Within PBEsol, Ba4AsI5 (C2/m) is found to have a lowest zone-center optical phonon frequency (negative if imaginary) of 15.65 cm⁻¹.

IrZr2 (I4/mcm) (+3% shear deformation between [100] and [001]) was studied in HSE06, where its calculated bandgap equals 0.00 eV. When unstrained IrZr2 (I4/mcm) is measured, the band gap is 0 eV (a metal, no gap).

Al3NiRu2 (P4/mmm) was studied in r2SCAN, where its E_form equals -0.73 eV atom⁻¹.

ScTl2InCl6 (R3) (+1.5% uniaxial strain along [1-100]) was studied in LC-ωPBE, where its calculated E_g^dir equals 8.560 eV.

Within WC, SnCs2BrCl3I2 (Fmm2) is found to have a calculated bandgap of 1.30 eV.

Within r2SCAN, Si6CSn5 (C2) is found to have an E_form of 0.28 eV atom⁻¹.

Within PBEsol, Zn2PN3 (Cmc21) (-2% biaxial strain in the (010) plane) (remark: without LO-TO splitting) is found to have a highest optical phonon frequency at Γ of 996 cm⁻¹.

Within AM05, HfNiSi2 (Pmn21) is found to have a volume of 13.7 Å^3/atom.

Cd2Zn2Se3Te (Pm) was studied in PET-OMat-S (machine-learned potential), where its E_form equals -0.57 eV atom⁻¹.

Within PET-OMat-S (machine-learned potential), Ge2Si5C (Pmm2) is found to have a volume of 18.3 Å^3/atom.

GaCuPtLa (R3m) was studied in MACE-MPA-0 (machine-learned potential), where its bulk modulus K equals 67 GPa.

ZnBa4 (I4/m) was studied in r2SCAN, where its calculated bandgap equals 0.00 eV.

Within r2SCAN, Sn2Si3Ge3 (Pm) ([001] axis strained uniaxially by -1%) (remark: without LO-TO splitting) is found to have a highest optical phonon frequency at Γ of 398 cm⁻¹.

SrHg2Al2 (Fmmm) was studied in AM05, where its D(E) averaged from about 0.4 eV below to about 0.4 eV above E_F equals 0.376 states/eV per atom.

Within PET-OMAD-S+D3(BJ) (machine-learned potential), silver tetrachloroaurate (AgAuCl4) (C2/c) (+2% equibiaxial strain in (001), other strain components zero) is found to have a lowest zone-center optical phonon frequency (negative if imaginary) of 26.95 cm⁻¹.

strontium metavanadate (SrV2O6) (C2/m) was studied in HSE06, where its volume equals 16.5 Å^3/atom. Experimentally, SrV2O6 (Pnma) has a volume of 12.49 Å³/atom (diffraction).